Calculated properties

Crystal & Space group & Theory & Single-crystal elastic constant C33 [GPa] & Single-crystal elastic constant C44 [GPa] & Single-crystal elastic constant C66 [GPa] & observed \\
\hline
NaClO$_3$ (sodium chlorate) & P2$_1$3, #198 & r2SCANh & 59.6 & 13.2 & 13.2 & C44 = 11.6 GPa (cubic, single crystal, 298 K) \\
perovskite sodium magnesium fluoride & Pnma, #62 & r2SCAN0 & 134 & 43.5 & 50.3 & - \\
skutterudite cobalt triarsenide & - & r2SCAN0 & 293 & 99.7 & 99.7 & - \\
NaCl-type ytterbium monosulfide & - & HSE06+D3 & 173 & 37.0 & 37.0 & - \\
Mo2BC & Cmcm & revTPSS & 588 & 184 & 189 & - \\
Zr3Al & Pm-3m & r2SCAN0 & 170 & 74.7 & 74.7 & - \\
hexagonal lutetium manganite & P6$_3$cm, #185 & PBE+D3 & 341 & 94.7 & 54.3 & - \\
zinc-blende ZnTe & - & rVV10 & 61.8 & 28.7 & 28.7 & C44 = 31.2 GPa (300 K) \\
galena (PbS) & Fm-3m & SCAN & 138 & 21.6 & 21.6 & C44 = 24.8 GPa (galena, single crystal, 298 K) \\
Nb (niobium) & Im-3m, #229 & LAK & 226 & 14.2 & 14.2 & C44 = 28.7 GPa (bcc, 298 K) \\
LaPdBi & F-43m & revPBE+D3 & 142 & 31.4 & 31.4 & - \\
Li$_2$GeO$_3$ (lithium metagermanate) & Cmc2$_1$, #36 & MS2 & 140 & 54.1 & 37.9 & - \\
rhombohedral bismuth ferrite & - & r2SCAN+U & 158 & 39.0 & 54.5 & C44 = 40 GPa (by acoustic pump-probe spectroscopy, on a single crystal) \\
magnesite (magnesium carbonate) & R-3c, #167 & AM05 & 141 & 51.4 & 86.1 & C33 = 156 GPa (magnesite, 298 K), C44 = 58.4 GPa (Brillouin scattering), C66 = 93 GPa (Brillouin scattering) \\
rock-salt PbTe & Fm-3m & r2SCANh & 117 & 15.9 & 15.9 & C44 = 13 GPa (rock salt, 300 K) \\
MnAl2O4 spinel & Fd-3m & r2SCAN+D4 & 281 & 105 & 105 & C44 = 124.9 GPa (single crystal, Brillouin scattering) \\
Cs2AgBiBr6 & Fm-3m & rVV10 & 46.3 & 6.8 & 6.8 & C44 = 10.1 GPa (single crystal, 293 K, Brillouin light scattering) \\
BiMn2O5 & Pbam & PBE0 & 290 & 81.9 & 71.9 & - \\
ScAlO3 perovskite & Pnma & HSE06+D3 & 431 & 134 & 179 & - \\
zinc-blende cadmium sulphide & - & MS2 & 72.6 & 25.5 & 25.5 & - \\
CoSb$_3$ (cobalt triantimonide) & Im-3, #204 & AM05 & 205 & 54.0 & 54.0 & - \\
chalcopyrite CuInSe2 & I-42d & vdW-DF3-opt2 & 74.4 & 29.4 & 29.4 & - \\
Na$_2$Mg(CO$_3$)$_2$ & R-3, #148 & r2SCAN+D4 & 111 & 26.8 & 70.0 & - \\
SmScO$_3$ (samarium scandate) & Pnma, #62 & rVV10 & 276 & 83.3 & 101 & - \\
Na$_3$Li(SO$_4$)$_2$·6H$_2$O & R3c, #161 & r2SCAN+D3 & 62.0 & 15.3 & 17.6 & - \\
filled skutterudite CeRu4Sb12 & - & revPBE & 186 & 44.3 & 44.3 & - \\
ZB indium phosphide & - & HSEsol & 106 & 48.7 & 48.7 & C44 = 44.2 GPa (zinc-blende, single crystal, 298 K, average of three measurements, ultrasound velocity) \\
hexagonal hafnium diboride & - & DFT-PBE & 443 & 258 & 264 & - \\
skutterudite iridium triarsenide & - & DFT-PBEsol & 276 & 84.7 & 84.7 & - \\
Li$_2$B$_4$O$_7$ (LTB) & I4$_1$cd, #110 & r2SCAN+D4 & 48.0 & 58.1 & 57.6 & C33 = 56.8 GPa (tetragonal (4mm), single crystal), C44 = 57.3 GPa (tetragonal), C66 = 46.7 GPa (tetragonal (4mm), single crystal) \\
chalcopyrite ZnSnP2 & I-42d & optB86b-vdW & 104 & 51.4 & 51.2 & - \\
chalcopyrite silver thiogallate & I-42d, #122 & rev-vdW-DF2 & 74.8 & 21.1 & 31.7 & C33 = 75.8 GPa (tetragonal, single crystal, 298 K), C44 = 24.1 GPa (chalcopyrite, Brillouin scattering), C66 = 30.8 GPa (tetragonal, single crystal, 298 K) \\